First-principles data

1. orthorhombic Zr6ON2 (Pnnm): r²SCAN D_calc 6.77 g/cm^3, E_compound − E_competing phases 35 meV atom⁻¹, cohesive energy 6.72 eV/atom, D(E_F) 0.70 per eV per atom
2. cubic TiOSe (P213), temperature: 300: Boltzmann equation in the hybrid HSE06 average lattice thermal conductivity at 300 K from the Boltzmann transport equation (HSE06) 8.40 W/(m·K), κ_L along the lowest-κ direction at 300 K (HSE06, BTE) 8.40 W/(m·K), HSE06 Boltzmann-transport lattice thermal conductivity anisotropy (highest/lowest direction) at 300 K 1.00, mean ratio of phonon linewidth to phonon frequency at 300 K from the Boltzmann equation with HSE06 force constants 1.54 %, κ_C/(κ_P + κ_C) at 300 K (phonon BTE, HSE06) 2.60 %
3. cubic MnCu4Sn (F-43m): Meep, on r2SCAN WGP extinction ratio at 365 nm 25.4 dB, WGP transmission T (λ = 365 nm) 67 %
4. orthorhombic TaRh2 (Pnma), (0 0 1) face: r²SCAN E_surf 2.41 J m⁻²
5. rhombohedral W6Mo (R-3): r²SCAN theoretical band gap E_g 0.00 eV
6. berndtite (tin disulfide) (P-3m1): Boltzmann equation in r2SCAN+rVV10 off-diagonal share of the lattice thermal conductivity at 300 K from r2SCAN Boltzmann transport 1.00 %, anisotropy factor κ_lat(max)/κ_lat(min) at T = 300 K from the BTE with the r2SCAN meta-GGA 6.97, lattice thermal conductivity along the least conductive direction at 300 K (BTE, r2SCAN) 2.32 W/(m·K), mean phonon Γ/ω at 300 K (r2SCAN BTE) 1.90 %, mean κ_lat at T = 300 K obtained by solving the phonon Boltzmann equation with r2SCAN force constants 11.57 W/(m·K); vs experimental value: SnS2 (P-3m1): thermal conductivity 3.45 W/(m K) (nanostructure, 16 nm, in the basal plane, 295 K, microfabricated thermoelectric measurement platform)
7. ThCr2Si2-type ScCo2Si2: isotropic Eliashberg theory in r2SCAN superconducting critical temperature T_c (isotropic Migdal–Eliashberg, r2SCAN, with any spin–orbit coupling correction) 0.0 K
8. tetragonal In2SiTe (I-42d): HSE06 theoretical band gap E_g 1.10 eV
9. tetragonal Cd4BeSe5 (I-4), (1 3 2) face: r2SCAN+rVV10 E_surf 0.50 J m⁻²
10. orthorhombic LaMoO3 (Pnma), temperature: 300: r2SCAN+U (remark: without scattering by spins) largest principal value of the r2SCAN+U BTE lattice thermal conductivity tensor at 300 K 5.40 W/(m·K), directionally averaged isotopically pure lattice thermal conductivity κ_lat at 300 K from the Boltzmann transport equation with r²SCAN+U 5.28 W/(m·K), a-axis lattice thermal conductivity κ_lat at 300 K (r2SCAN+U, phonon BTE) 5.29 W/(m·K), lattice thermal conductivity along the b axis at 300 K (BTE, r2SCAN+U) 5.01 W/(m·K), κ_L along c at 300 K (r2SCAN+U, phonon BTE) 5.40 W/(m·K)
11. monoclinic FeCo6 (C2/m): r²SCAN D_calc 8.76 g/cm^3, E_compound − E_competing phases 6 meV atom⁻¹, cohesive energy 4.77 eV/atom, D(E_F) 0.86 per eV per atom
12. tetragonal Ag2AlBSe4 (I-4): HSE06 theoretical band gap E_g 2.36 eV
13. PtGeSe (Pca21): HSE06 theoretical minimum direct band gap 1.48 eV
14. chalcopyrite BeSnP2: DD-RSH-CAM with spin-orbit coupling theoretical excess of the smallest direct bandgap over the fundamental bandgap at the DD-RSH-CAM level 0.06 eV
15. orthorhombic TiFe6Al6 (Immm): r²SCAN width of the photon-energy interval showing hyperbolic behaviour 0.00 eV, CIE 1976 a,b chroma 4, CIE L* 78, color coordinate a* 1, b* 4, smallest principal value of ħω_p 2.18 eV
16. orthorhombic RbEr2CuS4 (Cmcm): r²SCAN (remark: 4f levels left out) theoretical minimum direct band gap 1.36 eV
17. trigonal actinium oxide (P-3m1), temperature: 300: Boltzmann equation in PET-OMat, on a structure that the potential relaxed and DFT didn't ratio of coherences' conductivity κ_C to total lattice thermal conductivity at 300 K (Boltzmann equation, machine-learned force field) 8.19 %, 4ph share of the total scattering rate of heat-carrying phonons at 300 K (phonon BTE with an ML potential) 18.4 %, phonon mean-free-path at a normalised accumulated thermal conductivity of 0.5 at 300 K (Peierls–Boltzmann equation, ML interatomic potential) 7.8 nm, κ_ph(300 K) along a from Boltzmann transport with a machine-learned force field 2.86 W/(m·K), lattice thermal conductivity along the b axis at 300 K from the Boltzmann transport equation with a machine-learning potential 2.86 W/(m·K), c-axis κ_lat at 300 K from Boltzmann transport with a machine-learned force field 2.29 W/(m·K)
18. cubic Sc3MoN4 (I-43m): HSEsol theoretical band gap E_g 1.56 eV
19. zinc-blende MgSe (F-43m): r2SCANh, of the electrons alone, at long wavelengths double refraction 0.000, real part of the refractive index 2.037; vs experimental value: MgSe (rock salt, Fm-3m): refractive index 2.44 (at 589 nm)
20. orthorhombic GdTiO3 (Pnma): r²SCAN D_calc 7.16 g/cm^3, E_compound − E_competing phases 2 meV atom⁻¹, cohesive energy 6.94 eV/atom
21. orthorhombic UGeTe4 (Cmc21): r2SCAN with the gap of HSE06, with independent particles film extinction coefficient at 365 nm 1.43, n (film, λ = 365 nm) 3.48
22. scheelite-type SrMoO4 (I41/a): r2SCAN+rVV10 magnetic moment per atom 0.00 Bohr magnetons per atom
23. SnMoO2 (C2/m): r2SCANh average volume per atom 14.6 Å3/atom
24. tetragonal SrInAs (P4/nmm): r2SCAN+rVV10 E_form -0.89 eV/atom